- Sc3Sb2Te (space group P-3m1, No. 164): r2SCAN+SOC (remark: doubtful: it includes the strain energy of another functional's geometry) formation enthalpy -1.2 eV per atom
- Mg2Pt2AlGa (space group P-3m1, No. 164), superlattice, 2/2 stacking: PBEsol formation enthalpy -0.7 eV per atom
- Ba4Sb2Sn2AsP (space group P-1, No. 2), superlattice, 2/2 stacking: r2SCAN (remark: doubtful: differences from other cells or methods may come from unequal k-meshes, smearings or other settings) calculated E_gap 0.0 eV
- Ba2Ca4SeTe5 (space group C2/m): HSE06 crystallographic density Dx 4.548 g/cm³, mean distance to the closest neighbouring atom 3.177 Å, length of lattice vector a 8.028 Å, lattice parameter b 13.89 Å, lattice constant c 8.024 Å, β angle of the conventional unit cell 109.9 °
- FeRuAlP (space group Pmm2, No. 25), superlattice, 2/2 stacking: PBEsol+DMFT calculated E_gap 0.0 eV
- AgLaPdPtAl2 (space group P2/c), 2 + 2 superlattice: HSE06 volume 19 A^3/atom
- Rh2CoPt3 (space group Cmmm): SevenNet-l3i5 (machine-learned potential) Hill-averaged shear modulus GH 84.63 GPa, Young's modulus (Voigt–Reuss–Hill average) 228.4 GPa, frequency of the highest optical mode at Γ in the computed cell 188.1 cm⁻¹, Poisson's ratio (Voigt–Reuss–Hill average) 0.349, longitudinal sound velocity vl (polycrystalline) 4.750 km/s, polycrystalline shear wave velocity 2.287 km/s
- Ta3Ti3Ge2 (space group R32, No. 155), superlattice, 1/1 stacking: r2SCAN volume 16 A^3/atom
- Ti2PSe2, two-dimensional structure: TM E_vac − EF 5.3 eV
- Fe2Pt2NiAuCu2 (space group P-4m2, No. 115), superlattice, 1/1 stacking: LDA formation enthalpy 0.0 eV per atom
- TiCo2Pt (space group P4/mmm, No. 123): PBEsol (remark: doubtful) spin polarization near EF -46.80 %
- LaAlTe2 (space group Pm, No. 6): PBEsol volume 28 A^3/atom
- WFe3 (space group Cmcm, No. 63): r2SCAN calculated E_gap 0.0 eV
- RhIn2 (space group P4/mmm): HSE06 calculated E_gap 0.0 eV
- Rh3Mg2In (space group P4/mmm, No. 123): PBEsol density of states N(E) averaged over approximately EF ± 0.4 eV 0.527 states/eV per atom
- Nb3Rh (space group Pm-3n, No. 223): PBEsol volume 17 A^3/atom; vs experiment: volume 16.73 Å³/atom (diffraction)